DFT results

Task: estimate the DFT-PBEsol result for Ge1 Si1 (space group Imm2, No. 44).
Answer: volume 21 Å³/atom

Task: estimate the DFT-r2SCAN result for the (11-20) surface of ZrMoN2 (space group P-6m2) (4.5 Å film).
Answer: ionization potential 3.4 eV

Q: What does DFT-PBE give for the (110) surface of Si3Ge2C3 (space group Fmm2) (7.1 Å film)?
A: The work function is 4.7 eV.

Task: estimate the revPBE result for Ba2 O8 Te1 W1 (space group I-4, No. 82) (remark: doubtful).
Answer: hole mass (harmonic mean over directions) 3.406 m_e

Task: estimate the DFT-PBEsol result for intermetallic NbRuAl2 (space group I-4m2, No. 119).
Answer: volume 15 Å³/atom

Task: estimate the DFT (LDA) result for an atomically thin sheet of coccinite (mercuric iodide) (3L).
Answer: electron effective mass 0.26 m_e

Q: What does DFT-r2SCAN give for a (10-10)-oriented surface of zirconium ruthenium vanadium silicide Zr3Ru3VSi2 (space group P-62m, No. 189) (5.7 Å slab)?
A: The density of states within about 0.2 eV of the Fermi level is 0.964 states/eV per atom.

Task: estimate the PET-MAD-S 1.6 (machine-learned potential) result for Hg1 Se1 Te2 Zn2 (space group Imm2, No. 44).
Answer: shear modulus (Hill average) 21.39 GPa and Young's modulus (Hill average) 55.78 GPa

Task: estimate the DFT-PBE result for a neutral aluminum vacancy defect (next to 6 Al, 3 Cu and 2 Pt) in intermetallic PtCuAl3 (space group P3m1, No. 156) ((0001)-oriented, in-plane biaxial strain of +2%, supercell size 45 atoms).
Answer: mean outward shift of the defect site's first shell of neighbours -0.032 Å and largest shift of a host atom 0.156 Å

Task: estimate the DFT-PBE result for Sn4SiCGe4 (space group Imm2) (remark: doubtful: it includes the strain energy of another functional's geometry).
Answer: formation energy 0.4 eV/atom

Q: What does r²SCAN+D3(BJ) give for GaTeCl (space group Pnnm)?
A: The hole mass (harmonic mean over directions) is 0.372 m_e.

Q: What does PBE+D3(BJ) give for an atomically thin sheet of Co1 O1 S1 (space group P3m1, No. 156) (1-layer-thick film)?
A: The theoretical band gap is 0.0 eV.

Q: What does DFT-PBE give for Ge3N4 (space group P31c)?
A: The lattice constant a is 8.330 Å and the lattice constant c is 6.026 Å.
When it is measured, a = 8.202, c = 5.941 Å (α).

Q: What does vdW-DF-cx give for an atomically thin sheet of zirconium nitride chloride (space group R-3m, No. 166) (2L)?
A: The cleavage energy is 0.3 J/m2.

Q: What does MACE-MPA-0 (machine-learned potential) give for cubic perovskite cesium niobate?
A: The volume is 15 Å³/atom.
As measured, CsNbO3 (P21/c) has a volume of 18.67 Å³/atom (diffraction).

Q: What does DFT-PBEsol give for a (11-20)-oriented surface of hafnium molybdenum nitride HfMoN2 (space group P-6m2, No. 187) (8.8 Å slab)?
A: The mean distance to the nearest neighbour is 2.106 Å, the distance between the film's outermost nuclei is 7.499 Å and the shortest distance between two atoms is 2.001 Å.

Task: estimate the PBE+U result for the lithium aluminum oxide LiAl5O8 (space group Pmna, No. 53) (remark: doubtful).
Answer: hole mass (harmonic mean over directions) 1.971 m_e

Q: What does PET-OMAD-S (machine-learned potential) give for a neutral interstitial carbon atom in hafnium titanium tungsten silicide Hf2TiWSi8 (space group C222, No. 21) (vs. pure elements, 24 atoms/cell)?
A: The formation energy is 2.4 eV.

Task: estimate the HSE06@PBE result for silver thiophosphate (100) (space group Pmn21, No. 31) (7.5 Å slab).
Answer: ionization potential 6.5 eV

Task: estimate the DFT-PBE result for the lithium gallium aluminum oxide Li3GaAl2O6 (space group C2/m, No. 12).
Answer: formation energy -2.5 eV/atom

Task: estimate the HSE06@PBE result for the (010) surface of Ta2O5 (space group Pmmn) (19.7 Å film).
Answer: theoretical smallest direct gap 3.958 eV
Experiment gives bulk Ta2O5 (Amm2) a band gap of 4.0 eV (powder, diffuse reflectance).

Q: What does DFT-PBEsol give for a neutral gallium vacancy defect in indium gallium oxide InGaO3 (space group R3c, No. 161) (40 atoms/cell)?
A: The net spin moment of the cell is 2.999 μB and the largest spin moment on one atom is 0.327 μB.

Task: estimate the DFT-PBE result for an atomically thin sheet of Ag1 P2 Se6 V1 (space group C2, No. 5) (2L).
Answer: ionization potential 5.0 eV

Q: What does DFT-PBE give for a substitutional palladium impurity at the ruthenium site in intermetallic Ru2IrAg (space group Pmmm, No. 47) (doped with 6.25% palladium)?
A: The lattice constant a is 2.725 Å, the lattice constant b is 3.890 Å, the lattice constant c is 5.647 Å, the mean distance from the doped site to its 12 nearest neighbours is 2.795 Å and the change in volume per atom is 0.211 %.

Task: estimate the PET-OMat-S (machine-learned potential) result for a neutral Si interstitial in 6R-CaSi2 (space group R-3m) (24-atom cell, Ca-rich).
Answer: formation energy 2.5 eV

Q: What does MACE-MPA-0 (machine-learned potential) give for hexagonal close-packed ruthenium (10-10) (14.0 Å slab)?
A: The surface energy is 2.9 J/m2.

Task: estimate the DFT-PBE result for the titanium tantalum niobium carbide TiTa3NbC5 (space group Imm2, No. 44).
Answer: density of states within about 0.2 eV of the Fermi level 0.311 states/eV per atom

Q: What does DFT-PBEsol give for a substitutional niobium impurity at the titanium site in anatase titanium dioxide (space group I41/amd, No. 141) (1/10 substitution)?
A: The lattice constant a is 3.801 Å, the lattice constant c is 9.543 Å, the mean distance from the doped site to its 6 nearest neighbours is 1.973 Å and the change in volume per atom is 1.256 %.

Q: What does DFT-PBEsol give for potassium azide (space group C2/m, No. 12)?
A: The volume is 20 Å³/atom.
In the lab, KN3 (I4/mcm) shows a volume of 16.62 Å³/atom (diffraction).

Task: estimate the DFT-PBE result for a neutral selenium vacancy defect in silver tin diselenide (space group R-3m, No. 166) (28 atoms/cell).
Answer: density of states within about 0.4 eV of the Fermi level 0.321 states/eV per atom

Q: What does DFT-r2SCAN give for the tantalum molybdenum selenide TaMoSe4 (space group P-3m1, No. 164) (remark: doubtful: the average over energy may be far from the value at the Fermi level itself, and can even change the other way)?
A: The density of states within about 0.4 eV of the Fermi level is 0.329 states/eV per atom.

Q: What does DFT-PBE give for a neutral sulfur vacancy defect (site 3 of 3) in a sheet of Pt2 S3 Se3 Sn1 (27 atoms/cell) (remark: doubtful)?
A: The ionization potential is 4.7 eV.